Computed values

Sn2SrSe3 (space group P-3m1)
functional: HSE06 hybrid DFT
calculated band-gap energy: 0.8 eV

Rh4Sc3YTe4 (space group P-43m)
functional: HSEsol
calculated band-gap energy: 1.0 eV

Cu5Rh2 (space group C2/c)
functional: HSE06 hybrid DFT
calculated band-gap energy: 0.0 eV

orthorhombic InS
functional: HSE06 hybrid DFT
calculated band-gap energy: 1.6 eV
expt.: band gap 1.9 eV (single crystal, 300 K, optical measurements)

Zr2Ta2MoC5 (space group Imm2), (010) surface, 4.5 Å film
functional: HISS
calculated band-gap energy: 0.0 eV

AuSb (space group Pnma)
functional: HSE06 hybrid DFT
calculated band-gap energy: 0.0 eV

InPt2Ca2 (space group C2/c), (100) surface, 19.3 Å film
functional: HSE06 hybrid DFT
calculated band-gap energy: 0.0 eV

AgClBr2 (space group C2/m)
functional: r2SCAN+D3(BJ)
calculated band-gap energy: 0.5 eV

Cd4HgSe2Te3 (space group R3m), (010) surface, 6.7 Å film
functional: HSEsol
calculated band-gap energy: 2.0 eV

SnCsFBr2 (space group P2_1/m), (010) surface, 8.7 Å film
functional: optB88-vdW
remark: doubtful: the cells may differ in a second way, such as a distortion that only some of them made, so their differences needn't come from the stated change
calculated band-gap energy: 3.2 eV

RhCa2F8 (space group C2/m), (001) surface, 8.5 Å film
functional: r2SCAN meta-GGA
calculated band-gap energy: 0.4 eV

SnNbTa (space group I4mm), (110) surface, 12.4 Å film
functional: HSE06 hybrid DFT
calculated band-gap energy: 0.0 eV

Zn7Ir3 (space group C2/m), (110) surface, 14.7 Å film
functional: HSE06 hybrid DFT
calculated band-gap energy: 0.0 eV

PdIrNb2Si2 (space group Pmc2_1), (010) surface, 7.3 Å film
functional: r2SCAN meta-GGA
calculated band-gap energy: 0.0 eV

ZnCu2SiSe3Te (space group Cm)
functional: HSE06 hybrid DFT
calculated band-gap energy: 1.4 eV

SnZnPSb (space group Cc), (010) surface, 12.7 Å film
functional: HSE06 hybrid DFT
calculated band-gap energy: 0.9 eV

HgCdMg2Te4 (space group P3m1), (11-20) surface, 11.4 Å film
functional: HISS
calculated band-gap energy: 2.4 eV

Mg4ScSe5 (space group I4/mmm), (100) surface, 7.7 Å film
functional: MGGAC
calculated band-gap energy: 0.0 eV

Mg6RhBi2 (space group P-62m)
functional: HSE06 hybrid DFT
calculated band-gap energy: 0.0 eV

ZrTi2Fe3 (space group P4/mmm)
functional: r2SCAN meta-GGA
calculated band-gap energy: 0.0 eV

Sc5GeTe5 (space group C2/m), (100) surface, 6.0 Å film
functional: DFT-LDA
calculated band-gap energy: 0.0 eV

AgScTe2 (space group P-42_1m), (001) surface, 9.1 Å film
functional: HSE06 hybrid DFT
calculated band-gap energy: 2.0 eV

Au4Ti (space group I4/m), (101) surface, 13.5 Å film
functional: HSE06 hybrid DFT
calculated band-gap energy: 0.0 eV

β-PbO2, (100) surface, 12.5 Å film
functional: HSE06 hybrid DFT
calculated band-gap energy: 0.9 eV
expt.: bulk PbO2 (β, P42/mnm): optical gap 1.7 eV